DFT results

| Compound | Space group | Theory | Lattice constant a [Å] | Lattice constant b [Å] | Lattice constant c [Å] | observed |
|---|---|---|---|---|---|---|
| Sr(N$_{3}$)$_{2}$ | Fddd | HSE06 hybrid DFT | 6.122 | 11.581 | 12.033 | a = 6.12, b = 11.546, c = 11.826 Å (single crystal, single-crystal X-ray diffraction, on the paper's own axes) |